DFT results

- tetragonal Sc3Ni2Ga [P4/mmm], (110) surface plane, thickness t = 6.7 Å: DFT-LDA WF 3.9 eV
- Fe7Ni3, slab model of the (100) surface, slab thickness ca. 13 Å, Miller indices {110} in the underlying cubic lattice, Co substitution at the outermost Fe positions: GGA-PBEsol WF 4.6 eV
- hexagonal CaMgAl [P-62m], (10-10) surface plane, thickness t = 20.3 Å: HSE06 hybrid DFT WF 3.1 eV
- tetragonal Nb2Pt [I4/mcm], (101) surface plane, thickness t = 10.0 Å: HSE06 hybrid DFT WF 4.3 eV
- monoclinic iridium monosilicide [P21/c], (010) surface plane, thickness t = 20.5 Å: r2SCAN+SOC WF 4.8 eV [measured: IrSi (Pnma): work function 5.08 eV (photoemission in UHV)]
- Pt5Pd3 [P4/mmm], (110) surface, 9.8 Å film: HSE06 hybrid DFT WF 5.5 eV
- ZrAu2Al [Fm-3m], (110) surface, 9.3 Å film: r2SCAN+SOC WF 4.6 eV
- HfZrTa2Si2, slab model of the (100) surface, ~8 Å thick, outermost Ta replaced by Mo: vdW-DF-cx (remark: doubtful) WF 3.9 eV
- Hf2TaS3Te3, Sb atom occupying a Te lattice site (SbTe) (site 2 of 3) in a sheet, 1-in-9 replacement: HSE06 hybrid DFT WF 4.7 eV
- monoclinic Pd8Zn2Sb [C2/m], (110) surface plane, thickness t = 7.7 Å: optPBE-vdW WF 4.7 eV
- SiBiTe3, neutral Si antisite on the Bi site (SiBi) in a sheet, 30-atom supercell: GGA-PBEsol (remark: doubtful) WF 4.8 eV
- In3SbTe2 [Immm], (100) surface, 8.6 Å film: r2SCAN+SOC WF 4.5 eV